Calculated properties

Calculations on Mg2HgCd (Pmm2) with PBEsol yield an electron-phonon resistivity at 300 K of 7 μΩ-cm.
Calculations on ErTlTe2 (R-3m, no. 166) (temperature: 600, carriers: holes, doping: 19) with strained cells' stresses (PBEsol) yield a longitudinal modulus used as AMSET input of 66 GPa.
With HSE06, we obtain for HfCaBr6 (P-31m, no. 162) a calculated E_g (direct) of 3.77 eV.
With r2SCAN, we obtain for GdAsP4 (P21/m, no. 11) a net spin moment of 0.0 μB per atom.
With r2SCAN+rVV10, we obtain for Ba2Si (Pnma, no. 62) a largest principal effective mass of holes of 1.17 m_0, a splitting between the top two valence bands at the VBM of 0.30 eV, a smallest splitting between the lowest and next conduction bands near the conduction band minimum of 0.64 eV, a minimum splitting between the top two valence bands near the VBM of 0.19 eV, a larger of the average electron and hole effective masses of 0.43 m_0 and a contrast between electron and hole directions of 3.9.
With r2SCAN+U, we obtain for NiCu2SiO5 (C2/m, no. 12) a calculated E_g (direct) of 0.91 eV.
With r2SCAN, we obtain for t-HfO2 a volume per atom of 11 Å³/atom. Measurements on HfO2 (P21/c) find a volume of 11.53 Å³/atom (diffraction).
Calculations on FeWP2 (P63/mmc, no. 194) with r2SCAN yield a largest local moment of 1.79 Bohr magnetons, a μ_0M of 0.00 T, an absolute spin polarisation at the Fermi level of 0.0 % and an energy by which FM order is favored over the best competing order of -13 meV per magnetic atom.
With r2SCAN, we obtain for CuHf2Sb3 (P-4m2, no. 115) a calculated E_gap of 0.0 eV.
Calculations on BaRhSn2Sb (I4mm) with r2SCAN yield a net spin moment of 0.0 μB per atom.
With r2SCAN, we obtain for Ga2Cu2Sr (I4/mmm, no. 139) a mass density of 6.25 g/cm³, a formation energy ΔE_cp relative to the most competing phases of 87 meV per atom, an atomization energy per atom of 3.33 eV/atom and a DOS(E_F) of 0.44 per eV per atom.
With r2SCAN+rVV10, we obtain for CsAs (P212121, no. 19) an enthalpy of formation of -0.6 eV/atom.
Calculations on CuK2P (Cmcm, no. 63) (gap: own, wavelength: 589, thickness: 500) with r2SCAN+rVV10 with independent particles and r2SCAN+rVV10's gap, where absorption reaches 1 per μm (remark: by direct transitions alone, 0.33 eV above the indirect gap) yield an E(α = 1 μm⁻¹) of 1.62 eV.
With HSE06, we obtain for Ga2AsSeCl (Pmn21, no. 31) a calculated E_gap of 2.1 eV.
With r2SCAN, we obtain for NiP8 (C2/m, no. 12) a mass density of 3.14 g/cm³, a formation energy ΔE_cp relative to the most competing phases of 36 meV per atom, an atomization energy per atom of 3.64 eV/atom and a DOS(E_F) of 0.01 per eV per atom.
Calculations on Ni4YbSi (Cmmm, no. 65) with PBE yield a net spin moment of 0.0 μB per atom.